DFT results

[SevenNet-l3i5 (machine-learned potential)] CuZr (Cm, monoclinic), -1.5% uniaxial strain along [001]: strain energy E_s = 0.494 meV/atom, applied uniaxial stress (σ > 0 for tension) = -0.586 GPa
[DFT (PBEsol)] MgRhNiIn (F-43m, cubic): density of states within about 0.2 eV of the Fermi energy = 0.553 states/eV per atom, Fermi-surface average of v_F = 4.519 10⁵ m/s, shear modulus (VRH average) = 48.87 GPa, Young's modulus (Voigt–Reuss–Hill average) = 132.3 GPa, elastic stiffness constant C11 = 173.1 GPa, elastic stiffness constant C12 = 140.3 GPa
[HSE06 hybrid DFT] Sn2Te3 (R-3m), +3% biaxial strain in the (0001) plane, other dimensions held: density of states within about 0.2 eV of the Fermi energy = 0.281 states/eV per atom
[QSGW] GeSiO3 (Pm-3m): absorption edge at α = 10 μm⁻¹ = 4.172 eV, reflectance (589 nm) = 17.15 %, real refractive index (589 nm) = 2.414, Im(ñ) at 589 nm = 0.000, real refractive index (193 nm) = 3.186, Im(ñ) at 193 nm = 1.637
[PBE0] tetradymite-type Bi₂Te₂Se: theoretical direct band gap = 1.176 eV [observed: band gap 0.3 eV (kawazulite, rhombohedral tetradymite-type, single crystal, 295 K, infrared reflectance with Kramers-Kronig analysis)]
[rVV10] Cd₃MgSe₄ (R3m, rhombohedral): hole eff. mass (directional harmonic avg.) = 0.189 mₑ
[r2SCAN meta-GGA] Sn₂GePb (P-6m2, hexagonal), +1.6% biaxial strain in the (10-10) plane, other dimensions held: density of states within about 0.2 eV of the Fermi energy = 0.150 states/eV per atom, strain energy E_s = 4.632 meV/atom, average in-plane stress (tensile positive) = 1.478 GPa
[PET-MAD-S 1.6 (machine-learned potential)] CaInCl6 (Fm-3m): shear modulus (VRH average) = 12.06 GPa, Young's modulus (Voigt–Reuss–Hill average) = 31.48 GPa, elastic stiffness constant C11 = 70.54 GPa, elastic stiffness constant C12 = 5.07 GPa, elastic stiffness constant C44 = 5.23 GPa, ν (Hill average) = 0.305
[vdW-DF3-opt1] Sc₂PdCu (Fm-3m, cubic): bulk modulus B = 113 GPa
[MS1] Cu₅SnSi (P4/mmm, tetragonal): density of states within about 0.2 eV of the Fermi energy = 0.284 states/eV per atom
[DFT (PBEsol)] BaPtSn (P2₁3, cubic): enthalpy of formation = -0.85 eV per atom
[HSE06+D3] Sn₂PtS₆ (C2/m, monoclinic), -1% biaxial strain in the (001) plane: theoretical electronic band gap = 2.30 eV
[N12] Pd₄Cd₃Al (I4/mmm, tetragonal) (remark: doubtful: it relaxed to a cell whose proportions differ from the given one's by over 8%): V/N = 16.3 Å³ per atom
[DFT (PBEsol)] UBi2O6 (P-3m1), +1.5% biaxial strain in the (0001) plane, other dimensions held: lowest zone-center optical phonon frequency (negative if imaginary) = 60.05 cm-1, average high-frequency dielectric constant = 7.837, zero-frequency electronic refractive index (directional average) = 2.799, birefringence n_∥ − n_⊥ relative to the optic axis = -0.056
[HSE06+BSE] Sr₂LuAsO₆ (C2/m, monoclinic), on the lattice of Sr2LuSbO6 (remark: doubtful): E_b^exc of the direct-exciton ground state = 0.598 eV, refractive index at 589 nm including excitonic effects = 2.041
[r2SCAN meta-GGA] Ba₃ZnAs₂O (P4/mmm, tetragonal), at 1 GPa: (V − V_0)/V_0 = -2.799 %
[PBEsol+SOC] bcc niobium: density of states within about 0.2 eV of the Fermi energy = 1.548 states/eV per atom, Fermi-surface average of v_F = 5.520 10⁵ m/s
[HISS] U₂CoS₅ (C2/c, monoclinic), +1.5% biaxial strain in the (001) plane: magnetization M = 0.62 μ_B/atom
[MACE-MPA-0 (machine-learned potential)] Rh3Pt2Ni (C2/m): V/N = 14.2 Å³ per atom
[DFT (PBEsol)] TiNi₄In₃ (I4/mmm, tetragonal), on the lattice of TiRh4In3: density of states within about 0.2 eV of the Fermi energy = 0.619 states/eV per atom
[r2SCAN meta-GGA] Ni3P (I-4), -1.2% uniaxial strain along [001]: density of states within about 0.4 eV of the Fermi energy = 0.619 states/eV per atom, strain energy E_s = 0.851 meV/atom, applied uniaxial stress (σ > 0 for tension) = -1.978 GPa
[G0W0+BSE] Sr₂HfTiO₆ (P4/mmm, tetragonal), at 2.5 GPa: reflectance (589 nm) = 14.34 %, real refractive index (589 nm) = 2.219
[DFT (PBEsol)] BaSrZr₂O₆ (Pmm2, orthorhombic), on the lattice of BaSrTi2O6 (remark: without LO-TO splitting): highest-frequency Γ mode without LO–TO splitting = 959 cm-1
[optPBE-vdW] AuSnSb (P4/nmm, tetragonal): V/N = 27.1 Å³ per atom
[DFT-LDA] Sc6Co2Ru3 (Immm) (remark: doubtful: it includes the strain energy of another functional's geometry): enthalpy of formation = -0.41 eV per atom
[r2SCAN meta-GGA] Nb2VMn3 (P63/mmc), spins parallel (remark: doubtful): largest atomic spin magnetic moment = 2.261 μB
[DFT (PBEsol)] Ni₃Cu₃Sn₂ (Pmmm, orthorhombic): a-axis lattice constant = 3.769 angstrom, unit cell dimension b = 3.787 angstrom, c = 7.297 angstrom, mass density = 9.631 g/cc, mean nearest-neighbour (NN) spacing = 2.617 angstrom
[DFT-LDA] Ru2AlB2 (Cmmm) (remark: doubtful: it includes the strain energy of another functional's geometry): enthalpy of formation = -0.39 eV per atom
[SevenNet-0 (machine-learned potential)] Ti₄FeCo₃ (P4/mmm, tetragonal): V/N = 13.2 Å³ per atom
[r2SCAN meta-GGA] In₈Ge₃ (C2/m, monoclinic) (remark: doubtful: the k-mesh, or the interpolation on it, may be too coarse): a-axis lattice constant = 9.972 angstrom, unit cell dimension b = 4.759 angstrom, c = 11.68 angstrom, conventional-cell β = 105.0 degrees
[vdW-DF2] Mn₄GeC₂As (P-6m2, hexagonal): V/N = 12.2 Å³ per atom
[HSE06 hybrid DFT] GeSi₃O₈ (Cmmm, orthorhombic): theoretical electronic band gap = 5.99 eV